First-principles data

LiCo$_{2}$Si [Fm$\bar{3}$m] by PBEsol+DMFT => long-time d-shell moment in the paramagnet (maximum over sites) 0.113 Bohr magnetons, largest instantaneous d-shell moment m$_{inst}$ 1.333 Bohr magnetons, quasiparticle mass renormalization 1.384
ordered In$_{0.25}$Ga$_{0.25}$Al$_{0.5}$P [P$\bar{4}$2m] by DFT-LDA => average volume per atom 21.1 Å^3/atom
Nb$_{3}$TiCN$_{3}$ [P4mm] by r²SCAN => formation energy from the elements -1.20 eV atom⁻¹
PbHg$_{2}$ZnSe$_{4}$ [Pm] by PET-MAD-S 1.6 (machine-learned potential) => average volume per atom 28.7 Å^3/atom
Ba$_{2}$CaSeO$_{6}$ [Fm$\bar{3}$m] by HSE => calculated E$_{gap}$ 4.48 eV
SrSi [R-3m] by HSE => average volume per atom 30.4 Å^3/atom; vs experiment: SrSi (Cmcm): volume 27.64 Å³/atom (diffraction)
ordered In$_{0.6}$Ga$_{0.4}$P$_{0.4}$As$_{0.6}$ [C2] by r²SCAN => average distance from the As site to its 4 nearest neighbors 2.550 Å
ordered CuGe$_{0.5}$Si$_{0.5}$As$_{2}$ [I$\bar{4}$2m] by GGA-PBEsol => formation energy from the elements 0.00 eV atom⁻¹
ZnAl$_{2}$GeO$_{6}$ [R3] by GGA-PBEsol => average volume per atom 9.2 Å^3/atom
BaGaAlSe$_{4}$ [P4/nbm] by rVV10 => average volume per atom 29.5 Å^3/atom
LaCS [C2/m] by r²SCAN => low-frequency dielectric constant 15.8
NaSrZnBi [F-43m], on the lattice of NaSrHgBi by HSE => calculated E$_{gap}$ 0.41 eV